Computed values

r2SCAN run on Co3Pt6Cu2Ni [C2/m] finished: avg. distance from Cu to its 12 NNs = 2.679 angstrom, avg. distance from Ni to its 12 NNs = 2.675 angstrom
r2SCAN run on Y4AgAl3 [Pmmm] finished: ΔEf = -0.4 eV atom⁻¹
PBEsol run on stannite Cu₂MnSe₄Sn, (001) in-plane biaxial strain of +1% finished: average volume per atom = 23 Å3/atom
r2SCAN run on Zn2PN3 [Cmc21] (remark: without LO-TO splitting) finished: top zone-centre optical mode = 991 cm^-1
HSE06 run on Ca₂TiO₄ (calcium titanium oxide) [No. 55] finished: calculated minimum direct band gap = 4.334 eV
r²SCAN+rVV10 run on In₂Pb₂STe₄ [No. 160] finished: ΔEf = -0.4 eV atom⁻¹
PBEsol run on Mo₂TaNbC₄ (molybdenum tantalum niobium carbide) [No. 47] finished: average volume per atom = 11 Å3/atom
PET-MAD-S 1.6 (machine-learned potential) run on V₄ZnSnC₂ (vanadium zinc tin carbide) [No. 187] finished: average volume per atom = 13 Å3/atom
r2SCAN run on GaHPRb [No. 186] finished: average volume per atom = 21 Å3/atom
PBEsol run on intermetallic ReRh₂ [No. 71] finished: S-wave velocity of the polycrystalline material = 3.498 km s⁻¹, Debye characteristic temperature from elastic data = 483.2 K
PBEsol run on LiCl (lithium chloride) [No. 194] finished: average volume per atom = 19 Å3/atom [experiment: LiCl (Fm-3m): volume = 17.00 Å³/atom (diffraction)]
PBEsol run on YAgHfS4 [Imma] (remark: without LO-TO splitting) finished: top zone-centre optical mode = 351 cm^-1
SCAN+rVV10 run on C₅Si₃TiW [No. 156], ε_[112̄0] = -1.6%, uniaxial finished: average volume per atom = 11 Å3/atom
r2SCAN run on intermetallic Mg₅GaSn [No. 123] finished: average DOS within approximately ±0.2 eV of the Fermi level = 0.265 states/eV per atom
PBEsol run on Cs₂F₂H₄K₃Na [No. 5], (001) in-plane biaxial strain of +1% (remark: without LO-TO splitting) finished: top zone-centre optical mode = 866 cm^-1
PBEsol run on LaAlTa₂O₈ (lanthanum aluminum tantalum oxide) [No. 10] finished: ΔEf = -3.0 eV atom⁻¹